HSE06@PBE gives Sn on the Ge site ($\mathrm{Sn_{Ge}}$) in RuGeS (Pmn2$_{1}$, No. 31) (1/8 substitution) a calculated widest gap near the Fermi level of 1.180 eV and a calculated gap between filled and empty levels of 1.180 eV.
DFT (PBEsol) gives a (010)-oriented surface of InSc$_{2}$N$_{3}$ (indium scandium nitride) (Immm, No. 71) (t$_{film}$ = 4.5 Å) an ionization potential of 4.17 eV.
HSE06@PBE predicts that SnSiGe$_{2}$ (I$\bar{4}$2d, No. 122) has a calculated smallest direct gap of 1.037 eV.
DFT (PBE) gives a neutral Zn vacancy ($\mathrm{V_{Zn}}$) in C15 Zn$_{2}$Mg (24-atom supercell) a density of states within about 0.4 eV of the Fermi level of 0.294 states/eV per atom.
HSEsol gives a neutral Na interstitial ($\mathrm{Na_{i}}$) in Na-Ba-Bi compound NaBaBi (P31m, No. 157) (27-atom supercell) a largest spin moment on one atom of 0.013 μB.
DFT (PBE) predicts that SnPb$_{2}$SeTe$_{2}$ (Imm2, No. 44) (remark: doubtful: the gap is so narrow that the bands may be inverted) has a mean electron effective mass of 0.14 electron masses.
DFT (PBEsol) gives S on the Br site ($\mathrm{S_{Br}}$) in a sheet of MoAsBr (1/12 substitution) a lattice constant a of 3.248 Å, a height between the outermost atoms of 3.594 Å, a mean distance from the doped site to its 3 nearest neighbours of 2.351 Å and a change in area per atom of 0.386 %.
PET-OMat-S+D3(BJ) (machine-learned potential) gives Li$_{4}$Br$_{3}$Cl (Pm$\bar{3}$m, No. 221) an energy of mixing from LiCl and LiBr in the Fm-3m structure of 11.32 meV/atom.
WC predicts that a (100)-oriented surface of NaFeAs (sodium iron arsenide) (P4/nmm, No. 129) (t$_{film}$ = 9.7 Å) (remark: doubtful) has a surface energy of 1.21 J/m².
DFT (PBEsol) gives the (10-10) surface plane of InCsI2 (P-3m1, no. 164) (4.5 Å thick) an electron affinity of 2.83 eV.
DFT (PBEsol) gives CsRb$_{3}$H$_{4}$ (cesium rubidium hydride) (Pm$\bar{3}$m, No. 221) a bulk modulus of 12 GPa.
DFT (PBEsol) predicts that zincblende GaSb has a volume of 28.6 Å³ per atom.
HSE06 hybrid DFT predicts that N on the C site ($\mathrm{N_{C}}$) (next to 1 Si) in ZrSiC$_{2}$ (R3m, No. 160) ((0001) biaxial strain ε$_{∥}$ = +3.6% (ordered-cell indexing), 1 of 14 sublattice sites) has a calculated widest gap near the Fermi level of 1.790 eV, a calculated gap between filled and empty levels of 0.000 eV, a net spin moment of the cell of 1 μB and a largest spin moment on one atom of 0.069 μB.
DFT (PBEsol) predicts that a neutral Cl vacancy ($\mathrm{V_{Cl}}$) (next to 1 Ge and 1 Hg) in HgCs$_{2}$GeCl$_{6}$ (Amm2, No. 38) (30-atom supercell) has a mean outward shift of the defect site's first shell of neighbours of -0.052 Å and a largest shift of a host atom of 0.310 Å.
DFT (PBE) gives a (11$\bar{2}$0)-oriented surface of Fe-Pt-Ni compound FePt$_{2}$Ni$_{4}$ (R$\bar{3}$m, No. 166) (t$_{film}$ = 4.0 Å) a mean distance to the nearest neighbour of 2.429 Å, a distance between the film's outermost nuclei of 2.738 Å and a shortest distance between two atoms of 2.243 Å.
DFT (PBE) predicts that an ultrathin sheet of MoWTeS$_{3}$ (remark: doubtful) has an electron affinity of 3.37 eV.
DFT (PBE) gives the (110) surface of InGa (Pm-3m) (15.0 Å film) a work function of 4.01 eV.
DFT (PBEsol) gives lacunar spinel Ta$_{4}$GaSe$_{8}$ a volume of 21.3 Å³ per atom. In experiments on it, the volume is 21.37 Å³/atom (293 K, diffraction).
DFT-LDA predicts that the (100) surface of SiO2 (I41/amd) (3.5 Å film) has an electron affinity of 3.34 eV. In experiments on SiO2 (phase not stated), the electron affinity is 0.9 eV.
DFT (PBEsol) gives Al$_{3}$Ga$_{3}$Pt$_{3}$PdLa$_{2}$ (P3m1, No. 156) a volume of 18.1 Å³ per atom.
DFT (PBE) gives a (100)-oriented surface of Co-Cu compound CoCu (C2/m, No. 12) (t$_{film}$ = 4.1 Å) a work function of 4.78 eV.
DFT (PBE) gives Br on the Se site ($\mathrm{Br_{Se}}$) (site 2 of 4) in AgFeGa$_{4}$Se$_{8}$ (silver iron gallium selenide) (P1, No. 1) (1/16 substitution) a lattice constant a of 5.518 Å, a lattice constant b of 7.055 Å, a lattice constant c of 10.61 Å, a mean distance from the doped site to its 3 nearest neighbours of 2.748 Å and a change in volume per atom of 1.831 %.
DFT-LDA gives a neutral Si vacancy ($\mathrm{V_{Si}}$) (site 2 of 2) in ZrSi$_{5}$N$_{8}$ (I$\bar{4}$, No. 82) (28-atom supercell) (remark: doubtful: the cell, or its vacuum, may be too small for this result) a mean outward shift of the defect site's first shell of neighbours of 0.638 Å and a largest shift of a host atom of 1.092 Å.
SCAN predicts that tetragonal scheelite VBiO$_{4}$(001) surface (t$_{film}$ = 8.7 Å) has an ionization potential of 7.52 eV.